Computed values

Calculations on tantalum monoarsenide (I4<sub>1</sub>md) (uniaxially strained by +2% along [100]) with HSE06 yield a strain energy per atom of 4.720 meV per atom and an axial stress under uniaxial loading (tensile positive) of 4.487 GPa. With rVV10, we obtain for trigonal ReTi2Se2Te4 (P3m1) a volume of 26.2 Å^3/atom. Calculations on Cr<sub>2</sub>FeNi<sub>3</sub> (P4/mmm) with r2SCAN (remark: doubtful: it includes the strain energy of another functional's geometry) yield a formation energy of 0.13 eV atom⁻¹. Calculations on C<sub>8</sub>H<sub>8</sub>OS<sub>2</sub> (P-1) ((001)-plane biaxial strain: +1.5%, cell clamped out of plane) with MACE-MPA-0+D3(BJ) (machine-learned potential) (remark: doubtful: it relaxed to a cell whose proportions differ from the given one's by over 8%) yield a strain energy per atom of 0.562 meV per atom and an avg. in-plane stress (+ = tension) of 0.534 GPa. Calculations on NbMo<sub>7</sub> (P4/mmm) (applied [100]–[001] shear of +3.6%) with PBEsol yield an electronic DOS in a window of about ±0.2 eV centered on the Fermi energy of 0.544 states/eV per atom, a strain energy per atom of 6.527 meV per atom and a shear stress σ<sub>s</sub> of 3.725 GPa. Calculations on GeBiS (C2/m) with rev-vdW-DF2 yield a formation energy of -0.18 eV atom⁻¹. With r2SCAN, we obtain for Mg<sub>2</sub>ZnSn<sub>3</sub>O<sub>6</sub> (Cm) a m<sub>h</sub>* (harmonic average over directions) of 0.811 mₑ. Calculations on wolfram (Pm-3n) (uniaxial strain ∥ [110]: -1.5%, transverse dimensions constant) with PBEsol (remark: doubtful) yield an electronic DOS in a window of about ±0.2 eV centered on the Fermi energy of 0.367 states/eV per atom. Calculations on Ag4Sn3Se8 (R-3m) (-0.8% biaxial strain in the (11-20) plane) with LDA yield an electronic DOS in a window of about ±0.4 eV centered on the Fermi energy of 0.320 states/eV per atom. With PET-OMat-S (machine-learned potential), we obtain for Mn2Rh3Bi (P-3m1) a shear modulus (VRH average) of 37.54 GPa, a modulus of elasticity (Hill average) of 103.8 GPa, an elastic constant C<sub>11</sub> of 225.2 GPa, an elastic constant C<sub>12</sub> of 112.9 GPa, an elastic constant C<sub>13</sub> of 110.8 GPa and an elastic constant C<sub>33</sub> of 210.5 GPa. Calculations on neon (Im-3m) ((001) biaxial strain, ε = +2%) with HSE06+D3 yield an electron band mass of 0.76 mₑ. In the lab, unstrained Ne (solid, Fm-3m) shows an electron mass of 0.5 m_e (from Wannier series of methyl iodide impurity, impurity absorption spectra). Calculations on C4H8N10O8 (P-1) with HSE06+D3(BJ) yield a calculated smallest direct gap of 3.909 eV. With PBEsol, we obtain for BaPb<sub>3</sub>O<sub>4</sub> (Cmmm) a calculated smallest direct gap of 0.221 eV. Calculations on C<sub>26</sub>H<sub>10</sub>F<sub>4</sub>S<sub>4</sub> (P2<sub>1</sub>/c) (under 0.5 GPa) with HSE06+D3(BJ) yield a volume of 10.9 Å^3/atom. Experimentally, C26H10F4S4 (P21/c) at ambient pressure has a volume of 11.46 Å³/atom (113 K, diffraction). Calculations on Mg3Zn3Se5Te (P3m1) (on the lattice of Cd3Zn3Se5Te) with r2SCAN yield a mean nearest-neighbor separation of 2.547 Å and an avg. NN distance at the Mg site (4 neighbors) of 2.620 Å. With PBEsol, we obtain for Fe2Rh8Zn2SnPb3 (I4/mmm) (-0.8% uniaxial strain along [001]) a calculated E<sub>g</sub> of 0.00 eV. With r2SCAN, we obtain for In<sub>2</sub>B<sub>2</sub>N<sub>3</sub>As (R3m) a crystal density of 5.918 g/cm³, a mean nearest-neighbor separation of 1.790 Å, a unit-cell edge length a of 3.314 Å, a lattice parameter c of 32.58 Å and an average first-shell bond length around the In site of 2.118 Å. Calculations on C<sub>8</sub>H<sub>8</sub>I<sub>4</sub> (P2<sub>1</sub>/c) with rVV10 yield a m<sub>h</sub>* (harmonic average over directions) of 1.246 mₑ. Calculations on CaNi<sub>2</sub>AlSi (I-4m2) with PBEsol yield a volume of 15.5 Å^3/atom. With MACE-MPA-0 (machine-learned potential), we obtain for GaAl6NAs6 (Cm) a volume of 21.2 Å^3/atom. Calculations on ZrRuSi (P-62m) (uniaxially strained by +4.5% along [11-20]) with r2SCAN yield an average transverse strain of -1.218 %. Calculations on MgHgZn<sub>2</sub>TeSe<sub>3</sub> (Cc) with HSE06 yield a crystal density of 5.572 g/cm³, a mean nearest-neighbor separation of 2.531 Å, a unit-cell edge length a of 11.89 Å, a cell length b of 8.499 Å, a lattice parameter c of 8.494 Å and a ∠(a, c) of the conventional cell of 90.32 deg. With MACE-MPA-0 (machine-learned potential), we obtain for V4C3O (R-3m) a bulk elastic modulus of 255 GPa. With EAM (force field), we obtain for AuCu (Pm-3m) (-2.4% biaxial strain in the (001) plane) a volume of 14.5 Å^3/atom. In experiments on unstrained AuCu (P4/mmm), the volume is 14.39 Å³/atom (diffraction).